Calculated properties

Compound, Symmetry, System, Method, Remark, Atomic volume [Å³ per atom], observed
lithium copper chloride Li3CuCl4, I-42m, -, r2SCAN meta-GGA, -, 20.0, -
Ca3AsIBr2, P4/mmm, -, DFT (PBEsol), -, 30.2, -
silver iron vanadium sulfide Ag2FeVS4, Amm2, -, MACE-MPA-0 (machine-learned potential), not the ground state; doubtful, 21.6, -
BeSiBiSb, Cc, -, DFT (PBEsol), -, 25.4, -
C2ClNO, P-1, -, r²SCAN+D3(BJ)-ATM, -, 17.5, -
Zn3CdO2S2, C2, +2% biaxial strain in the (001) plane, PET-OMAD-S+D3(BJ) (machine-learned potential), -, 16.0, -
rock-salt TaC, Fm-3m, -, HSE06 hybrid DFT, -, 11.0, volume = 11.04 Å³/atom (diffraction)
Cs3KAuI2Cl, Pm, -, SevenNet-l3i5 (machine-learned potential), -, 50.1, -
niobium zirconium titanium nitride Nb2ZrTiN4, P3m1, -, PET-OMAD-S (machine-learned potential), -, 10.5, -
intermetallic Nb2Fe3Sn2, R3m, -, DFT (PBEsol), -, 15.3, -
CsRbLiAlH6, P3m1, -, DFT (PBEsol), -, 14.9, -
Sr2Ag3In, Cm, at 2 GPa, HSEsol+SOC, -, 25.0, -
intermetallic Zn3Al, P-6m2, -, HSE06 hybrid DFT, -, 15.7, -
Rb2Na2MgZn3As4, Fmm2, -, DFT (PBEsol), -, 24.5, -
intermetallic Ti6Cd2Cu, Fmmm, +0.75% uniaxial strain along [010], r2SCAN meta-GGA, -, 17.2, -
stannite Cu2CdSiTe4, I-42m, +2% biaxial strain in the (110) plane, HISS+SOC, -, 28.7, -
Nb6InBi, Pm-3, -, DFT (PBEsol), -, 18.5, -
GeS2, P4_2/nmc, -, PET-OMat-S+D3(BJ) (machine-learned potential), -, 21.6, GeS2 (I-42d): volume = 22.88 Å³/atom (diffraction)
BaPbGa2Al2Se8, P422, -, DFT (PBEsol), -, 26.7, -
3C-SiC, F-43m, +1% biaxial strain in the (110) plane, GFN1-xTB (tight binding), -, 11.4, unstrained SiC (F-43m): volume = 10.35 Å³/atom (diffraction)
AlIn3P3Sb, Pm, -1.2% uniaxial strain along [100], r²SCAN+SOC, -, 26.3, -
intermetallic Li3Al, Fm-3m, -, DFT (PBEsol), -, 16.5, -
TiAs2S6, R3, +1.5% biaxial strain in the (0001) plane, DFT-LDA, -, 23.0, -
intermetallic In3Ga, Pm-3m, -, DFT (PBEsol), -, 23.7, -
strontium zirconium titanium oxide Sr2ZrTiO6, C2/m, -1.6% biaxial strain in the (001) plane, rigid-ion Morse (force field), -, 12.8, -
intermetallic WFe4, I4/mmm, -, r2SCAN meta-GGA, -, 12.4, -
VTaCSe2, P3m1, -0.75% biaxial strain in the (11-20) plane, DFT-LDA, -, 15.1, -
magnesium yttrium nitride MgY3N, Pm-3m, +3% biaxial strain in the (001) plane, r2SCAN meta-GGA, -, 24.1, -
intermetallic SrCaRh2Zn, Imm2, -, r²SCAN+rVV10, -, 20.9, -
calcium ruthenium lead oxide CaRuPb2O6, R-3, -, OFR2, -, 13.6, -
Ta2Nb2AsP3, Pmm2, -, HSEsol, -, 15.7, -
hafnium vanadium oxide HfV2O4, Imma, -, DFT (PBEsol), -, 10.0, -